LiSi2BO6 (P21): calculated and measured properties

### Volume
| source | value | notes |
|---|---|---|
| expt. | 11.12 Å³/atom | diffraction |
| r2SCAN meta-GGA | 10.97 Å³/atom | calculated |